Q: What does r2SCAN give for In2AgCuTe4 (Pm) (superlattice, 2/2 stacking)?
A: The calculated band-gap energy is 0.00 eV.

Task: estimate the DD-r2SCANH result for BiYO3 (P-3m1) (superlattice, 2/2 stacking).
Answer: calculated band-gap energy 3.63 eV
When BiYO3 (defective fluorite-type cubic, Fm-3m) is measured, the smallest direct gap is 3.6 eV (film, spectroscopic ellipsometry and optical transmission).